Simulation summary

| Compound | Space group | System | experimental value | Theory | Remark | Highest phonon wavenumber at q = 0 (without LO–TO splitting) [cm⁻¹] |
|---|---|---|---|---|---|---|
| rhombohedral GeTe | - | -1% biaxial strain parallel to (0001) | unstrained GeTe (R3m): highest zone-centre phonon = 123 cm⁻¹ (Raman) | PBE | without LO-TO splitting | 149 |
| intermetallic MnFe₂ | P3̄m1 | -3% biaxial strain parallel to (0001) | - | PET-OMat-S (machine-learned potential) | without LO-TO splitting | 267 |
| rock-salt TiN | - | ε_[001] = +1%, uniaxial | - | GFN1-xTB (tight binding) | without LO-TO splitting | 296 |
| intermetallic MgAgZn₂ | Fm3̄m | P = 12 GPa | - | PET-MAD-S 1.6 (machine-learned potential) | without LO-TO splitting | 306 |
| zinc-blende CdS | F-43m | at 3 GPa | CdS (F-43m): highest zone-centre phonon = 246 cm⁻¹ (film, 4.1 nm, 100 K, in situ resonant Raman) | PBE | without LO-TO splitting | 239 |
| ordered Mg₀.₅Zn₀.₅O | Pmc2₁ | ε_[100] = +2%, uniaxial | - | r2SCAN+D3(BJ) | without LO-TO splitting | 566 |
| Cu₅ZnP₂BiAs | Amm2 | - | - | PET-MAD-S 1.6 (machine-learned potential) | without LO-TO splitting | 333 |
| lithium gallium telluride LiGaTe₂ | R3m | cell parameters taken from LiInTe₂ | unstrained LiGaTe2 (I-42d): highest zone-centre phonon = 340 cm⁻¹ (Raman and infrared spectra) | r²SCAN | without LO-TO splitting | 325 |